Simulation summary

In experiments on BrTl (Pm-3m), the smallest direct gap is 3.05 eV (optical).
Task: estimate the PBE+SOC result for rocksalt BrTl (space group Fm-3m).
Answer: calculated minimum direct band gap 1.838 eV

Task: estimate the PET-MAD-S 1.6+D3(BJ) (machine-learned potential) result for ordered Mg0.5Zn0.5Se (space group P3m1) (under biaxial strain of +2% in the (0001) plane).
Answer: E_strain 5.921 meV/atom and average in-plane stress (tensile positive) 1.905 GPa

Task: estimate the DFT (LDA) result for Cu2PtTi (space group Fm-3m).
Answer: mean atomic volume 13 A^3/atom

Q: What does DFT-PBE give for rocksalt CNb (space group Fm-3m) ((001) biaxial strain, ε∥ = +3%, ε⊥ = 0)?
A: The mean density of states in a window of roughly ±0.2 eV centred on EF is 0.400 states/eV per atom, the ⟨vF⟩ is 7.588 10⁵ m/s, the Drude plasma energy ħω_p averaged over directions is 7.107 eV, the Drude plasma frequency for light polarized in the basal plane is 7.058 eV, the c-axis unscreened plasma energy is 7.205 eV and the orientation-averaged ρλ product is 7.478 10⁻¹⁶ Ω m².

Task: estimate the DFT-PBEsol result for MoSi2-type CuHf2 (remark: without LO-TO splitting).
Answer: ω_max(Γ) 162 cm-1

Q: What does PBEsol on HSE06 bands with spin–orbit coupling give for zinc-blende BeSe (space group F-43m) (at 20 GPa)?
A: The μn (directional avg., T = 300 K) is 1443 cm²/(V s) and the hole mobility at 300 K averaged over x, y and z is 655.4 cm²/(V s).

Task: estimate the DFT-PBEsol result for hcp Hf (space group P63/mmc).
Answer: c-axis resistivity scaling figure of merit (ρ0λ) 11.39 10⁻¹⁶ Ω m²

Q: What does DFT-PBEsol give for fergusonite LaNbO4?
A: The minimum distance from La to its nearest neighbors is 2.423 Å and the distance from La to its farthest first-shell neighbor is 2.544 Å.